Compound & Space group & System & experiment & Method & Average volume per atom [A^3/atom] \\
\hline
high quartz (SiO2) & - & - & volume = 13.23 Å³/atom (diffraction) & PBE+D3 & 14.1 \\
WMoN & I41md & -2% uniaxial strain along [110] & - & DFT (PBE) & 12.1 \\
Ga2HfZrP4F2 & #44 & at 8 GPa & - & r2SCAN meta-GGA & 15.7 \\
HgBe2STe2 & #156 & - & - & DFT (PBEsol) & 23.0 \\
La2SnN2S2 & #187 & at 2 GPa & - & DFT (PBE) & 20.4 \\
YTaO4 & #36 & at 10 GPa & YTaO4 (P2/c) at ambient pressure: volume = 12.21 Å³/atom (diffraction) & DFT (PBEsol) & 12.0 \\
Ca3Cu2O4Cl2 & I4/mmm & -2.4% uniaxial strain along [001] & - & DFT (PBE) & 14.7 \\
BaSrZr2O6 & #123 & - & - & rigid-ion Morse (force field) & 14.6 \\
Si2C3 & #119 & -1.2% uniaxial strain along [001] & - & DFT (PBEsol) & 9.3 \\
HfSnN2F2 & #115 & - & - & revPBE & 12.6 \\
Mg5HgTe6 & #156 & - & - & MACE-MPA-0 (machine-learned potential) & 35.0 \\
InGaSe2 & #156 & -0.75% biaxial strain in the (0001) plane & - & PBE+D3(BJ) & 26.6 \\
InGaN2 & P-4m2 & - & - & DFT (PBEsol) & 13.3 \\
Sr2HfTiO6 & #123 & - & - & DFT (PBE) & 13.2 \\
Ga3Al2N3As2 & #160 & - & - & DFT-LDA & 14.7 \\
SnO2 & R32 & - & SnO2 (P42/mnm): volume = 11.92 Å³/atom (diffraction) & PET-OMAD-S (machine-learned potential) & 25.8 \\
L10 NiPt & #123 & spins alternating (001) planes & - & DFT (PBEsol) & 12.7 \\
In2GeSiO7 & #8 & -0.8% biaxial strain in the (100) plane & - & DFT (PBEsol) & 12.4 \\
B2 RuAl & - & - & volume = 13.39 Å³/atom (diffraction) & DFT (PBEsol) & 13.2 \\
bcc Mo & - & - & volume = 15.57 Å³/atom (diffraction) & PW91 & 15.8 \\
ScInP2 & #123 & - & - & DFT (PBEsol) & 19.6 \\
Al3GaS6 & #146 & +2.25% uniaxial strain along [0001] & - & DFT (PBEsol) & 17.6 \\
GaAlNAs & #160 & - & - & r2SCAN+rVV10 & 16.7 \\
InGaAl2P4 & #160 & -0.75% uniaxial strain along [0001] & - & PET-OMat-S+D3(BJ) (machine-learned potential) & 21.4 \\
ZrMoC2 & #166 & -2.4% uniaxial strain along [0001] & - & DFT-LDA & 11.0 \\
TaPtSi2 & #31 & - & - & rVV10 & 15.2 \\
NiCu & #221 & - & - & PET-OMat-S (machine-learned potential) & 11.2 \\
Na2YTe2F & #65 & - & - & WC & 27.9 \\
GaAlAsSb & #156 & - & - & DFT (PBE) & 26.7 \\
1T-PtTe2 & - & -1.5% biaxial strain in the (10-10) plane & unstrained PtTe2 (P-3m1): volume = 24.43 Å³/atom (diffraction) & DFT (PBE) & 25.4 \\
SiGe & #156 & - & - & DFT (PBE) & 21.9 \\
LiCoMnO3 & #2 & - & - & PBE+U & 10.1 \\